Simulation summary

compound & space group & system & functional & remark & result & observed \\
\hline
strontium silver phosphide SrAg$_4$P$_2$ & R-3m & - & v2-sregTM & - & density of states within about 0.2 eV of the Fermi level 0.093 states/eV per atom & - \\
Sr2Al3Zn & R-3m & - & MACE-MPA-0 (machine-learned potential) & without LO-TO splitting & top optical phonon 221 cm-1 & - \\
IrPTe & P2$_1$3 & - & r2SCAN+D3(BJ)-ATM & - & mean electronic relative permittivity 15.99; long-wavelength refractive index (mean over directions) 3.999; birefringence (extraordinary less ordinary index) 0.000 & - \\
AuSiAs & R3m & -3% uniaxial strain along [11-20] & DFT-HSE06 & - & theoretical smallest direct gap 1.815 eV & - \\
Ta5Rh & P4/mmm & +2% biaxial strain in the (001) plane, other dimensions held & PET-OMat-S (machine-learned potential) & without LO-TO splitting & top optical phonon 167 cm-1 & - \\
beta-cristobalite SiO$_2$ & I-42d & +1% strain applied along the [100] axis & DFT-HSE06 & - & lattice constant c 7.312 Å; density 2.121 g/cm³; mean distance to the nearest neighbour 1.609 Å; shortest distance from O to its first shell of neighbours 1.608 Å; longest distance from O to its first shell of neighbours 1.610 Å & unstrained SiO2 (hexagonal quartz-like): density 2.65 g/cm³; unstrained SiO2 (β-cristobalite, I-42d): a = 5.07, c = 7.17 Å \\
Sr2In2Si2PN5 & P1 & - & DFT-r2SCAN & - & mean electron mass 0.32 m_e & - \\
HfTiWN3 & I4mm & - & MACE-MPA-0 (machine-learned potential) & - & shear modulus (Hill average) 96.56 GPa; Young's modulus (Hill average) 259.0 GPa; elastic constant C11 504.2 GPa; elastic constant C12 288.0 GPa; elastic constant C13 177.8 GPa; elastic constant C33 296.8 GPa & - \\
potassium rhodium selenide KRhSe$_2$ & R-3m & - & PBEsol+DMFT & - & largest lasting moment of a d shell in the paramagnet 0.000 μB; largest instantaneous moment of a d shell 1.168 μB & - \\
TlInCd2F4Cl2 & I4mm & - & r2SCAN+SOC & - & volume 21.1 Å³/atom & - \\
intermetallic RuPb & Pm-3m & - & DFT (LDA) & - & mean Fermi velocity 4.616 10⁵ m/s & - \\
francium bromide FrBr$_2$ & C2/m & - & PET-MAD-S 1.6 (machine-learned potential) & - & lowest optical phonon at the zone centre (negative if imaginary) 21.52 cm⁻¹ & - \\
intermetallic Nb$_3$In & Cmmm & - & DFT-PBEsol & - & phonon-limited resistivity at 300 K 25.9 μΩ cm & - \\
CrSbF$_6$ & R-3 & - & AM05+U & - & largest spin moment on one atom 2.910 μB & - \\
barium iridium rhodium oxide BaIrRhO$_6$ & P312 & -1% strain applied along the [0001] axis & LAK & - & density of states within about 0.2 eV of the Fermi level 0.374 states/eV per atom & - \\
Sn$_4$Se$_3$Te & R-3m & ε$_{biax}$ = +1.5% in the (0001) plane & DFT-r2SCAN & - & energy relative to the unstrained cell 3.026 meV/atom; mean in-plane stress, positive in tension 1.111 GPa & - \\
InGa$_3$PSb$_3$ & Pmm2 & - & PET-MAD-S 1.6 (machine-learned potential) & - & highest zone-centre vibration of the computed cell 321.9 cm⁻¹ & - \\
intermetallic NbNi$_4$Ga & C2/m & ε$_{biax}$ = +1% in the (010) plane & DFT-PBEsol & - & volume 12.1 Å³/atom & - \\
gallium aluminum phosphide GaAl$_2$P$_3$ & Imm2 & +1% strain applied along the [100] axis & DFT-r2SCAN & - & energy relative to the unstrained cell 0.877 meV/atom; uniaxial stress, positive in tension 1.392 GPa & - \\
CaAgIn & I4/mmm & - & rMS-RPBEl & - & energy of formation -0.37 eV/atom & - \\
hafnium gallium arsenide HfGaAs & P4/nmm & - & DFT (LDA) & - & volume 17.8 Å³/atom & - \\
Hf2MnVPt4 & Cmmm & on the lattice of Mo2MnVPt4 & DFT (LDA) & - & theoretical band gap 0.00 eV & - \\
SnGe$_6$C & P3m1 & +2.25% strain applied along the [0001] axis & DFT-PBEsol & - & volume 21.6 Å³/atom & - \\
ZrGeO$_4$ & Cmmm & ε$_{biax}$ = +1.6% in the (010) plane & DFT-r2SCAN & - & volume 11.5 Å³/atom & unstrained ZrGeO4 (I41/a): volume 10.41 Å³/atom (diffraction) \\